{"compound": "Ga₃AlN₂As₂", "space_group": "Cmm2", "system": "biaxially strained by +1% in the (001) plane", "method": "DFT (LDA)", "calculated energy gap [eV]": 0.0}
{"compound": "ZrHfO4", "space_group": "P-4m2", "method": "GW (G0W0 from PBE)", "calculated energy gap [eV]": 5.8}
{"compound": "m-hafnia", "system": "ε_[100] = -3%, uniaxial", "measured": "unstrained HfO2 (P21/c): band gap 5.9 eV", "method": "DFT-PBE", "calculated energy gap [eV]": 4.0}
{"compound": "Na₃LiCl₃I", "space_group": "R3m", "system": "(0001)-plane biaxial strain: +2%, cell clamped out of plane", "method": "DFT (LDA)", "calculated energy gap [eV]": 2.8}
{"compound": "titanium orthosilicate", "space_group": "Pnc2", "method": "DFT-PBE", "calculated energy gap [eV]": 2.2}
{"compound": "CaPbTi₂O₅Te", "space_group": "Amm2", "method": "DFT-PBE", "remark": "doubtful: the gap is so narrow that the bands may be crossed or inverted", "calculated energy gap [eV]": 0.1}
{"compound": "Sr2TiRuO6", "space_group": "P4/mmm", "system": "+0.75% biaxial strain in the (001) plane", "method": "DFT-PBE", "calculated energy gap [eV]": 0.0}
{"compound": "rutile-type silicon dioxide", "measured": "optical gap 8.75 eV (single crystal, 290 K, optical absorption threshold)", "method": "TPSS", "calculated energy gap [eV]": 5.6}
{"compound": "WMo₃S₈", "space_group": "Pmm2", "method": "GW (G0W0 from PBE)", "calculated energy gap [eV]": 1.3}
{"compound": "Ba4Ti3O10", "space_group": "Cmce", "system": "at 6 GPa", "method": "rSCAN", "calculated energy gap [eV]": 2.2}
{"compound": "zinc-blende AlAs", "space_group": "F-43m", "system": "-1% biaxial strain in the (111) plane", "measured": "unstrained AlAs (F-43m): band gap 2.16 eV", "method": "GW (G0W0 from PBE)", "calculated energy gap [eV]": 2.0}
{"compound": "LaYAl2O6", "space_group": "I-42m", "system": "+1.6% uniaxial strain along [100], other dimensions held", "method": "DFT-PBE", "calculated energy gap [eV]": 3.7}
{"compound": "YLuAl₂O₆", "space_group": "P-3m1", "system": "under an applied pressure of 5 GPa", "method": "SCAN", "calculated energy gap [eV]": 4.5}
{"compound": "rock-salt PbSe", "space_group": "Fm-3m", "system": "+1% biaxial strain in the (111) plane, other dimensions held", "measured": "unstrained PbSe (Fm-3m): band gap 0.27 eV (powder, diffuse reflectance)", "method": "LAK", "calculated energy gap [eV]": 1.2}
{"compound": "Zn₂PI", "space_group": "P3m1", "method": "HSE06@PBE", "calculated energy gap [eV]": 1.7}
{"compound": "CuZnO₂", "space_group": "P3m1", "system": "+2.25% shear, axes [1-100] and [0001]", "method": "r2SCAN+D4", "calculated energy gap [eV]": 0.0}
{"compound": "W₂GeSi₃", "space_group": "I4₁md", "system": "ε_[001] = +2%, uniaxial", "method": "DFT-PBEsol", "calculated energy gap [eV]": 0.0}
{"compound": "TaVS₅", "space_group": "I4mm", "system": "under an applied pressure of 4 GPa", "method": "rSCAN", "calculated energy gap [eV]": 0.0}
{"compound": "Al₂GaP₃", "space_group": "Cc", "system": "(001)-plane biaxial strain: +3%, cell clamped out of plane", "method": "DFT-PBEsol", "calculated energy gap [eV]": 1.4}
{"compound": "Ni₄TiGeO₈", "space_group": "F-43m", "method": "DFT-PBEsol", "calculated energy gap [eV]": 0.5}
{"compound": "ScBiSe₂Te", "space_group": "R3m", "method": "DFT (LDA)", "calculated energy gap [eV]": 0.6}
{"compound": "beta-lithium aluminide", "space_group": "Fd-3m", "measured": "band gap 0 eV (NaTl type, metallic, no gap)", "method": "DFT (LDA)", "calculated energy gap [eV]": 0.0}
{"compound": "zirconium oxysulfide", "space_group": "P-4m2", "system": "under an applied pressure of 10 GPa", "method": "GW (G0W0 from PBE)", "calculated energy gap [eV]": 2.7}
{"compound": "rutile magnesium fluoride", "system": "ε_[110] = +1.6%, uniaxial", "measured": "unstrained MgF2 (P42/mnm): band gap 12.4 eV (reflectance)", "method": "DFT-PBE", "calculated energy gap [eV]": 6.8}